orthorhombic Fe2CoNiB2 in No. 42, (110)-oriented surface, d_slab = 5.4 Å by DFT (PBE) => DOS near E_F (about ±0.2 eV) 0.787 states/eV per atom, spin polarization around the Fermi energy -51.50 %, maximum local spin moment 2.778 μB
trigonal PtSeTe in No. 156, neutral platinum antisite on the tellurium site (PtTe), cell size N_atoms = 27 by DFT (PBEsol) => DOS near E_F (about ±0.4 eV) 0.316 states/eV per atom
trigonal CrSeTe in No. 156, free-standing 2D crystal, 1 layer thick by rev-vdW-DF2 (remark: doubtful) => E_vac − E_F 5.2 eV
trigonal PtPBr in No. 156, sulfur substituting for bromine (SBr), substitution level 1/9 by PBE+D3(BJ) => DOS near E_F (about ±0.4 eV) 0.245 states/eV per atom
orthorhombic Pt2GeSi in No. 26, (010)-oriented surface, d_slab = 6.1 Å by AM05 (remark: doubtful: it includes the strain energy of another functional's geometry) => surface formation energy 1.9 J m⁻²
trigonal ZnAl2 in No. 164, cadmium substituting for aluminum (CdAl) (next to 12 Al), substitution level 1/16 by DFT (PBEsol) => DOS near E_F (about ±0.4 eV) 0.372 states/eV per atom
TaNbCN in Pmm2, neutral H interstitial, 32-atom cell by DFT (r2SCAN) => displacement d_max of the most displaced host atom 0.049 Å
monoclinic Hf3S5Se in No. 8 by HSE06@PBE => calculated bandgap 1.6 eV [measured: Hf3S5Se (alloy, P-3m1): band gap 1.73 eV (300 K, optical absorption edge)]
orthorhombic Sr3As4 in No. 43, (010)-oriented surface, d_slab = 4.4 Å by rev-vdW-DF2 (remark: doubtful: it includes the strain energy of another functional's geometry) => surface formation energy 0.6 J m⁻²
cubic aluminium nitride in No. 216, neutral lithium in an interstitial position (Li_{i}), cell size N_atoms = 32 by DFT (r2SCAN) (remark: doubtful) => cell spin magnetic moment 0.203 μB, maximum local spin moment 0.002 μB
2H β-gallium monoselenide, free-standing 2D crystal, 4-layer-thick film by LAK => E_vac − E_CBM 3.7 eV [measured: GaSe (phase not stated): electron affinity 3.35 eV]
MoFePtNi in P4mm, (110) surface, 3.8 Å film by DFT (PBE) => calculated bandgap 0.0 eV
rhombohedral In2TeSe in No. 160, free-standing 2D crystal, 2-layer-thick film by DFT (LDA) (remark: doubtful) => E_vac − E_VBM 5.2 eV
orthorhombic TiMn2Sn in No. 40, (100)-oriented surface, d_slab = 4.4 Å by PW91 (remark: doubtful) => calculated bandgap 0.0 eV
tetragonal Zn5SeTe4 in No. 82, (100)-oriented surface, d_slab = 14.2 Å by PET-MAD-S 1.6 (machine-learned potential) => surface formation energy 0.6 J m⁻²
hexagonal MoPb2 in No. 180, (0001)-oriented surface, d_slab = 7.6 Å by SevenNet-l3i5 (machine-learned potential) => surface formation energy -0.3 J m⁻²